Simulation summary

| Compound | Symmetry | System | Functional | Remark | Result | lab value |
|---|---|---|---|---|---|---|
| Y₂IrPd₃ | R3̄m | 4 GPa | DFT-r2SCAN | - | density of states within about 0.2 eV of the Fermi level 0.711 states/eV per atom | - |
| HgGaSSe | P6₃mc | at the lattice parameters of InGaSSe | rev-vdW-DF2 | - | density of states within about 0.2 eV of the Fermi level 0.620 states/eV per atom | - |
| LaY₄ | I4/m | - | DFT-PBEsol | - | density of states within about 0.2 eV of the Fermi level 1.579 states/eV per atom; shear modulus (Hill average) 22.30 GPa; Young's modulus (Hill average) 56.21 GPa; energy relative to the R-3m structure 12.55 meV/atom; Poisson's ratio (Hill average) 0.260; longitudinal speed of sound in a polycrystal 3.645 km/s | - |
| MoIr₂Co | Cmcm | (001) biaxial strain, ε = +0.75% | DFT-r2SCAN | - | density of states within about 0.2 eV of the Fermi level 0.862 states/eV per atom; energy relative to the unstrained cell 2.839 meV/atom; mean in-plane stress, positive in tension 4.553 GPa | - |
| NiAgCuAl | Pmmm | - | WC | - | density of states within about 0.2 eV of the Fermi level 0.427 states/eV per atom; mean Fermi velocity 5.858 10⁵ m/s | - |
| Au₇Cu | Cmmm | - | DFT-r2SCAN | - | density of states within about 0.2 eV of the Fermi level 0.255 states/eV per atom | - |
| CrFe₂AuN | P4/mmm | - | PBEsol+SOC | - | density of states within about 0.2 eV of the Fermi level 1.011 states/eV per atom; largest spin moment on one atom 2.223 μB; largest orbital moment on one atom, in size 0.055 μB | - |
| HfZrTaS₆ | P3m1 | 2 GPa | TASK | - | density of states within about 0.2 eV of the Fermi level 0.256 states/eV per atom | - |
| Au₃Ni₄In₂ | C2/m | (001) biaxial strain, ε = -1% | r2SCAN+SOC | - | density of states within about 0.2 eV of the Fermi level 0.459 states/eV per atom | - |
| Fe₆CoSi | P4/mmm | (110) biaxial strain, ε = +1% | DFT-PBEsol | - | density of states within about 0.2 eV of the Fermi level 0.746 states/eV per atom; spin polarisation near the Fermi level -13.08 %; largest spin moment on one atom 2.384 μB; energy relative to the unstrained cell 1.569 meV/atom; mean in-plane stress, positive in tension 2.175 GPa | - |
| SrNiO3 | Pm-3m | - | r2SCAN+rVV10 | - | density of states within about 0.2 eV of the Fermi level 0.829 states/eV per atom; spin polarisation near the Fermi level -74.92 % | - |
| PdNi₂Sn | P4/mmm | - | LDA (VWN) | - | density of states within about 0.2 eV of the Fermi level 0.583 states/eV per atom; mean Fermi velocity 1.692 10⁵ m/s | - |
| Hf₃C₂ | P4/mbm | at the lattice parameters of Hf₃B₂ | DFT-r2SCAN | - | density of states within about 0.2 eV of the Fermi level 0.684 states/eV per atom | - |
| NbWMoS₆ | Cm | at the lattice parameters of NbWMoSe₆ | optPBE-vdW | - | density of states within about 0.2 eV of the Fermi level 0.270 states/eV per atom | - |
| Cr2PdTe6 | P-31m | at 4 GPa | DFT-HSE06 | - | density of states within about 0.2 eV of the Fermi level 0.272 states/eV per atom; spin polarisation near the Fermi level 14.68 %; largest spin moment on one atom 3.061 μB | - |
| Cr₄Cu₂CN | Pmm2 | under uniaxial strain of -0.75% in the [001] direction | DFT-r2SCAN | doubtful | density of states within about 0.2 eV of the Fermi level 0.706 states/eV per atom; spin polarisation near the Fermi level -16.00 %; largest spin moment on one atom 2.356 μB | - |
| CaLa₂Zn₆ | P6/mmm | - | DFT (LDA) | - | density of states within about 0.2 eV of the Fermi level 0.843 states/eV per atom | - |
| Ba₅Sn | P4/mmm | - | TPSS | - | density of states within about 0.2 eV of the Fermi level 1.520 states/eV per atom | - |
| PuGa₂ | P6/mmm | (112̄0) biaxial strain, ε = +1.5% | PBEsol+SOC | - | density of states within about 0.2 eV of the Fermi level 1.988 states/eV per atom; largest spin moment on one atom 4.731 μB; largest orbital moment on one atom, in size 2.311 μB | - |
| AgAl₄ | R3̄m | uniaxially strained by -3.6% along [11̄00], zero transverse strain | r2SCAN+SOC | - | density of states within about 0.2 eV of the Fermi level 0.279 states/eV per atom | - |
| YMnIn | C2/m | - | r2SCAN+rVV10 | - | density of states within about 0.2 eV of the Fermi level 0.601 states/eV per atom | - |
| L10 FePt | P4/mmm | - | DFT-r2SCAN | - | density of states within about 0.2 eV of the Fermi level 0.620 states/eV per atom; mean Fermi velocity 5.311 10⁵ m/s; spin polarisation near the Fermi level -55.42 %; largest spin moment on one atom 3.241 μB | ordered moment = 2.8 μB (for Fe, by neutron diffraction, on a bulk sample) |
| Ni₃Co | P6₃/mmc | - | DFT-PBEsol | - | density of states within about 0.2 eV of the Fermi level 1.534 states/eV per atom; spin polarisation near the Fermi level -79.31 %; largest spin moment on one atom 1.723 μB | Ni3Co (Fm-3m): ordered moment = 1.9 μB (for Co, neutron diffraction) |
| Pd₅Ag₂As | I4/mmm | (110) biaxial strain, ε = -1.5% | DFT-r2SCAN | - | density of states within about 0.2 eV of the Fermi level 0.458 states/eV per atom; energy relative to the unstrained cell 1.435 meV/atom; mean in-plane stress, positive in tension -0.907 GPa | - |
| Ti₂Mo₅ | I4/mmm | - | HSE12s | - | density of states within about 0.2 eV of the Fermi level 0.726 states/eV per atom | - |
| NbMnPtAl | F4̄3m | - | DFT-PBEsol | - | density of states within about 0.2 eV of the Fermi level 0.892 states/eV per atom; mean Fermi velocity 2.388 10⁵ m/s; spin polarisation near the Fermi level 35.36 %; largest spin moment on one atom 0.608 μB | - |
| Zr4VO3N2 | R-3m | - | DFT-PBEsol | - | density of states within about 0.2 eV of the Fermi level 0.343 states/eV per atom | - |
| HfAl₃C₂N₂ | C2/m | - | DFT (LDA) | - | density of states within about 0.2 eV of the Fermi level 0.273 states/eV per atom | - |
| ZrTiV3Pt | R3m | - | DFT-HSE06 | - | density of states within about 0.2 eV of the Fermi level 0.621 states/eV per atom | - |
| ZrIrSn | P6̄2m | - | DFT-r2SCAN | - | density of states within about 0.2 eV of the Fermi level 0.179 states/eV per atom | - |
| TiN | P6̄m2 | - | DFT-HSE06 | - | density of states within about 0.2 eV of the Fermi level 0.105 states/eV per atom; spin polarisation near the Fermi level -16.35 %; largest spin moment on one atom 0.779 μB | - |
| cubic Laves phase YCo₂ | - | - | PBEsol+SOC | - | density of states within about 0.2 eV of the Fermi level 1.321 states/eV per atom; largest spin moment on one atom 0.995 μB; largest orbital moment on one atom, in size 0.075 μB | - |